Calculated properties

Calculations on YNi9Cd2 (space group #194) with PBE yield a volume of 13.6 Å³ per atom.
Calculations on Nb4AsP3 (space group #5) (+2.25% biaxial strain in the (010) plane) with PBEsol (remark: doubtful) yield a density of states within about 0.2 eV of the Fermi level of 0.129 states/eV per atom.
Calculations on InGaSe2 (space group P-6m2) with PBE+D3(BJ) yield a bulk modulus of 29 GPa.
With MACE-MPA-0+D3(BJ) (machine-learned potential), we obtain for MgZn4O5 (space group #160) (remark: without LO-TO splitting) a highest zone-center phonon of 566 cm⁻¹.
With PBE, we obtain for MgZn3O4 (space group Pmm2) (+1.5% biaxial strain in the (001) plane) a theoretical band gap of 1.19 eV. When MgZn3O4 (alloy, P63mc) is measured, the band gap is 3.83 eV (film, optical absorption).
Calculations on PdAg3Au2Sn2 (space group #6) (-0.5% biaxial strain in the (010) plane) with LDA yield a density of states within about 0.2 eV of the Fermi level of 0.307 states/eV per atom.
Calculations on SrCaZr2O6 (space group Imm2) with SevenNet-l3i5+D3(BJ) (machine-learned potential) yield a volume of 13.7 Å³ per atom.
With LDA, we obtain for TiCo (space group #123) (at 9 GPa) a theoretical band gap of 0.00 eV. When TiCo (Pm-3m) at ambient pressure is measured, the band gap is 0 eV (a metal, no gap).
Calculations on IrCu5Al6 (space group #47) with MACE-MPA-0 (machine-learned potential) yield a volume of 13.3 Å³ per atom.
With LDA, we obtain for Hf3VS8 (space group #164) (-2% biaxial strain in the (0001) plane) a magnetic moment of 0.08 μB per atom.
Calculations on iron palladium (space group #166) (-2% biaxial strain in the (0001) plane) with LDA yield a theoretical band gap of 0.00 eV.
Calculations on a sheet of Sc2Te3 (-1% uniaxial strain along a shortest lattice vector) with PBE yield a lowest optical phonon at the zone centre (negative if imaginary) of 44.69 cm⁻¹.
With AM05, we obtain for Pt5TlAs (space group #123) a volume of 16.4 Å³ per atom.
With PBE, we obtain for TiNb2MoCo8 (space group #115) a magnetic moment of 0.33 μB per atom.
With GFN1-xTB (tight binding), we obtain for SnSi5 (space group #119) (-3.6% uniaxial strain along [100]) a volume of 23.0 Å³ per atom.
Calculations on LiBe2Ge2 (space group #129) with WC (remark: doubtful: it includes the strain energy of another functional's geometry) yield a formation energy of 0.00 eV per atom.
Calculations on Ge5Si (space group #156) with HSE06 yield a theoretical band gap of 1.00 eV.
With PET-MAD-S 1.6 (machine-learned potential), we obtain for W7Nb (space group #115) a formation energy of 0.09 eV per atom.
With PBE, we obtain for Mg2CdZn5Se8 (space group R3m) (-3% biaxial strain in the (0001) plane) a hole mass (harmonic mean over directions) of 0.425 m_e, an energy relative to the unstrained cell of 15.26 meV/atom and a mean in-plane stress, positive in tension of -3.265 GPa.
Calculations on ZrSiC2 (space group P63mc) with PET-OMAD-S (machine-learned potential) (remark: without LO-TO splitting) yield a highest zone-center phonon of 813 cm⁻¹.
With PBE, we obtain for a free-standing 2D crystal of W2Se3Te (+1.5% uniaxial strain in its plane, at right angles to a shortest lattice vector) a lattice constant a of 3.371 Å, a lattice constant b of 5.929 Å, a mean distance to the nearest neighbour of 2.584 Å, a height between the outermost atoms of 3.555 Å, a shortest distance from W to its first shell of neighbours of 2.552 Å and a longest distance from W to its first shell of neighbours of 2.743 Å.
With LDA, we obtain for SrCaZrTiO6 (space group #112) (+1% uniaxial strain along [001]) an electron effective mass of 1.08 electron masses.
With r2SCAN, we obtain for TiTaO4 (space group P-4m2) a density of states within about 0.2 eV of the Fermi level of 0.349 states/eV per atom, a spin polarisation near the Fermi level of 79.17 % and a largest spin moment on one atom of 0.618 μB.
Calculations on InAl2Sb2As (space group #156) with PET-OMat-S (machine-learned potential) yield a formation energy of -0.19 eV per atom.
With PBEsol, we obtain for Mn2PtNi (space group #47) (remark: doubtful) a density of states within about 0.2 eV of the Fermi level of 1.317 states/eV per atom and a mean Fermi velocity of 2.170 10⁵ m/s.
Calculations on MgGa2SiO6 (space group #187) with HSE06 yield a theoretical band gap of 1.83 eV.
With MACE-MPA-0 (machine-learned potential), we obtain for PtCo3GeS2 (space group #166) a lowest optical phonon at the zone centre (negative if imaginary) of -91.28 cm⁻¹.
With PBE, we obtain for Zr3Zn (space group #25) a density of states within about 0.2 eV of the Fermi level of 1.077 states/eV per atom.
With MACE-MPA-0 (machine-learned potential), we obtain for Cd4STe3 (space group Pm) a lowest optical phonon at the zone centre (negative if imaginary) of -48.71 cm⁻¹.
With PBE+D3(BJ), we obtain for SnO (space group Cmc21) (at 3 GPa) a longest distance from O to its first shell of neighbours of 2.410 Å and a change in volume of -8.073 %.
With PBEsol, we obtain for PdNi (space group #166) (-1% biaxial strain in the (0001) plane) a volume of 12.6 Å³ per atom.
With PBE, we obtain for Y3GaN4 (space group #156) (at 4 GPa) a volume of 15.9 Å³ per atom.